First-principles data

InGa3S6 (space group No. 146)
functional: PBE
calculated band gap Eg: 0.21 eV

SiTe2, neutral Si vacancy in a sheet, 36-atom cell, Te-rich
functional: PET-MAD-S 1.6 (machine-learned potential)
E_form: 2.06 eV

1T-TiTe2 (space group P-3m1), sheet, 2 layers
functional: r²SCAN+D3(BJ)
cleavage energy Ecl: 0.44 J/m2

FeCoSi4(11-20) (space group No. 166), 7.6 Å film
functional: PBE
remark: doubtful
mean nearest-neighbor separation: 2.312 Å
slab thickness between the outermost nuclei: 5.947 Å
min. internuclear distance: 2.285 Å

TiGeO4(010) (space group No. 65), 9.6 Å film
functional: PBEsol
γ_surf: 1.14 J/m2

GaAl3N4 (space group No. 215), Se-on-N substitution (SeN), 1 in 16
functional: PBEsol
calculated largest Eg near the Fermi energy: 1.951 eV
calculated highest occupied to lowest unoccupied eigenvalue gap: 0.000 eV
experimental value: Al0.75Ga0.25N (alloy, wurtzite, P63mc): band gap = 5.25 eV (film, 300 K, deep-UV photoluminescence)

NbO (space group Pm-3m)
functional: r2SCAN
volume: 12.5 Å3/atom
experimental value: volume = 12.44 Å³/atom (diffraction)

Al3Co(111) (space group No. 221), 4.3 Å film
functional: SevenNet-0 (machine-learned potential)
γ_surf: 0.90 J/m2

RuIr2NiAl4 (space group No. 47)
functional: PBEsol
crystallographic density Dx: 10.47 g/cm³
mean nearest-neighbor separation: 2.548 Å
lattice parameter a: 2.962 Å
unit cell dimension b: 5.840 Å
lattice constant c: 5.977 Å
mean interatomic distance between iridium and its 14 nearest neighbouring atoms: 2.746 Å

AuCuSb2 (space group P-3m1), (10-10) surface, 3.7 Å film
functional: PBEsol+D3
remark: doubtful
mean density of states in a window of roughly ±0.2 eV centred on EF: 0.200 states/eV per atom

In2Al2N3P (space group Cm), (010) surface, 8.8 Å film
functional: r2SCAN
ionisation energy: 5.48 eV

GaAlN2 (space group P3m1), (11-20) surface, 4.7 Å film
functional: HSE06@PBE
ionisation energy: 6.32 eV

TiSnS2Se2 (space group P3m1), In substituting for Sn, 1 in 4
functional: optB88-vdW
mean density of states in a window of roughly ±0.4 eV centred on EF: 0.266 states/eV per atom

aurivilliusite (Hg2OI), two-dimensional structure, 1 layer
functional: vdW-DF-cx
remark: doubtful: the cell's symmetry or starting geometry may have kept it from a lower structure
ionisation energy: 5.35 eV

3R-MoSSe (space group No. 160), two-dimensional structure, 2 layers
functional: rev-vdW-DF2
remark: doubtful
electron affinity χ: 3.73 eV

SiO2(010) (space group No. 33), 10.7 Å film
functional: PBE
mean nearest-neighbor separation: 1.601 Å
slab thickness between the outermost nuclei: 9.730 Å
min. internuclear distance: 1.524 Å